[PBE+D3(BJ)] thallium gallium diselenide in P-6m2, #187, neutral H_i, supercell size: 32 atoms, reference: pure elements (remark: doubtful): formation energy = 0.45 eV
[revTPSS] manganese diboride in P6/mmm, #191: density of states within about 0.4 eV of the Fermi level = 0.223 states/eV per atom, largest spin moment on one atom = 2.343 μB; vs measured: ordered moment 2.6 μB (powder, for Mn, neutron diffraction)
[GGA-PBEsol] Ru-Ir compound Ru2Ir in P-3m1, #164, (0001) face, d_slab = 6.6 Å: mean distance to the nearest neighbour = 2.636 Å, distance between the film's outermost nuclei = 4.272 Å, shortest distance between two atoms = 2.636 Å
[HSE06@PBE] wurtzite magnesium oxide in P6_3mc, #186, (11-20) face, d_slab = 6.6 Å: electron affinity = 2.32 eV; vs measured: MgO (Fm-3m): electron affinity 1 eV
[DFT-LDA] indium scandium nitride (InSc2N3) in P3m1, #156: lattice constant a = 3.436 Å, lattice constant c = 8.323 Å, density = 4.815 g/cm³, mean distance to the nearest neighbour = 2.078 Å, shortest distance between two atoms = 2.059 Å
[PBE+D3(BJ)] NbSSe in R3m, #160: theoretical band gap = 0.00 eV
[GGA-PBEsol] AlB2-type TaB2 in P6/mmm, under +0.75% of biaxial strain in the (0001) plane: density of states within about 0.4 eV of the Fermi level = 0.322 states/eV per atom
[GGA-PBE] tantalum sulfide (Ta3S2) in Aem2, #39, W_Ta (site 4 of 4), 1 in every 24 substituted: substitution energy = 1.22 eV
[WC] auricupride (Cu3Au), (111) face, d_slab = 4.3 Å (remark: doubtful: the k-mesh, or the interpolation on it, may be too coarse): work function = 5.19 eV
[PBE0@PBE] scheelite-type PWO in I4_1/a, #88, (001) face, d_slab = 8.9 Å: theoretical smallest direct gap = 5.173 eV; vs measured: bulk PbWO4 (I41/a): optical gap 3.8 eV (Urbach fit of room-temperature absorption edge)
[HSE06@PBE] cadmium magnesium telluride (CdMgTe2) in P3m1, #156, (11-20) face, d_slab = 9.3 Å: electron affinity = 3.44 eV
[DFT-LDA] lanthanum manganese cobalt germanide (La4Mn3Co5Ge4) in R3m, #160: theoretical band gap = 0.00 eV
[GGA-PBEsol] titanium vanadium oxide (TiVO4) in I-4m2, #119: density of states within about 0.4 eV of the Fermi level = 0.452 states/eV per atom, spin polarisation near the Fermi level = 88.95 %, largest spin moment on one atom = 0.775 μB
[GGA-PBEsol] InGa4PSb4 in Cm, (010) surface, 8.6 Å film: ionization energy = 4.67 eV
[rev-vdW-DF2] aluminum gallium niobium nitride (AlGa2Nb3N8) in Pm, #6 (remark: doubtful): hole mass (harmonic mean over directions) = 1.481 m_e
[HSE06+D3(BJ)] calcium fluoride in I4/mmm, #139, neutral Cu_i, biaxially strained by +1% in the (001) plane, cell of 24 atoms (remark: doubtful): theoretical widest gap near the Fermi level = 2.939 eV; vs measured: undoped CaF2 (Fm-3m): band gap 12.2 eV
[GGA-PBEsol] nickel iridium silicide (Ni3IrSi4) in Pm, #6, neutral Si_Ni (site 1 of 3), 32 atoms per supercell: mean outward shift of the defect site's first shell of neighbours = 0.044 Å, largest shift of a host atom = 0.272 Å
[PET-OMat-S (machine-learned potential)] Nb2WV3C3 in R3: volume = 12.3 Å³/atom
[HSE06@PBE] indium arsenide, slab model of the (110) surface, approximately 9 Å thick: electron affinity = 3.85 eV
[GGA-PBEsol] hafnium zirconium carbide (HfZrC2) in R-3m, #166, neutral v_C, 28 atoms per supercell: mean outward shift of the defect site's first shell of neighbours = 0.081 Å, largest shift of a host atom = 0.084 Å
[PW91] Ti2SiGe3 in C2, #5: density of states within about 0.2 eV of the Fermi level = 0.370 states/eV per atom
[WC] C15 CaAl2, In_Al, 1 in every 16 substituted: density of states within about 0.4 eV of the Fermi level = 0.511 states/eV per atom
[GGA-PBEsol] TiGeSi in C2/c, #15, (001) face, d_slab = 6.5 Å: work function = 4.01 eV
[r²SCAN] zirconium silicon sulfide in P4/nmm, #129: lattice constant a = 3.549 Å, lattice constant c = 8.145 Å; vs measured: a = 3.545, c = 8.058 Å (tetragonal PbFCl type, single crystal, 293 K, single-crystal X-ray diffraction)